First-principles data

SbOF2 (C2/c) by r²SCAN+rVV10 → volume 16 Å³/atom
BiTiWO6 (F-43m) by r2SCAN → volume 13 Å³/atom
Ba2La4CuPtO10 (Cmmm) by r²SCAN+U → volume 16 Å³/atom
Li2La2Pr4Ga (Amm2) by r2SCAN → volume 32 Å³/atom
Y2NiZn (Fm-3m) by r2SCAN → volume 21 Å³/atom
Ca3Mn2W2O12 (P1) by r²SCAN+U → volume 12 Å³/atom
Ba2CuNSe (P4/mmm) by HSE06 → volume 24 Å³/atom
Li2ZrTiPt2Ga2 (R3m) by r2SCAN → volume 15 Å³/atom
CaPbSnTe3 (I4mm) by r²SCAN+rVV10 → volume 33 Å³/atom
BeAl2SiO6 (P-1) by r2SCAN → volume 9 Å³/atom
GaRh3O6 (R-3) by r2SCAN → volume 10 Å³/atom
AgTe2 (Pa-3) by r²SCAN+rVV10 → volume 28 Å³/atom
SiP (silicon phosphide) (P63/mmc) by r²SCAN+rVV10 → volume 21 Å³/atom [measured: SiP (Cmc21): volume = 20.64 Å³/atom (293 K, diffraction)]
AlSi4C4N (Pmn21) by r²SCAN+rVV10 → volume 10 Å³/atom
Nb3CN (Fddd) by r2SCAN → volume 13 Å³/atom
ordered Ga0.8Al0.2 (R-3) by r2SCAN → volume 19 Å³/atom
Cu2SCl (R3m) by r2SCAN → volume 19 Å³/atom
AgAl2P5 (I-42m) by HSE06+D3 → volume 19 Å³/atom
NiCu3Be4 (I4/mmm) by r2SCAN → volume 9 Å³/atom
KSbP2S6 (P21) by r²SCAN+rVV10 → volume 24 Å³/atom [measured: volume = 24.63 Å³/atom (293 K, diffraction)]
ZnAl5 (P63/mmc) by r2SCAN → volume 16 Å³/atom
AcN (Fm-3m) by HSE06 → volume 21 Å³/atom
In2NbS2 (P63/mmc) by vdW-DF-cx → volume 22 Å³/atom
CrMnSi4 (P2) by r2SCAN → volume 12 Å³/atom
V3OsN (Pm-3m) by r2SCAN → volume 12 Å³/atom
LiIn3Ta2O6 (P63/mcm) by r²SCAN+rVV10 → volume 15 Å³/atom
Ir3Ga3Ge4 (Im-3m) by r2SCAN → volume 17 Å³/atom
BiCu3S4 (Pmn21) by r2SCAN → volume 20 Å³/atom
Na12Li4In4GeTe12 (I23) by HSE06 → volume 30 Å³/atom
MgAl (P-6m2) by r2SCAN → volume 19 Å³/atom
Cs2CuP (Cmcm) by r2SCAN → volume 33 Å³/atom
Pt2TiO6 (Pnn2) by r2SCAN → volume 11 Å³/atom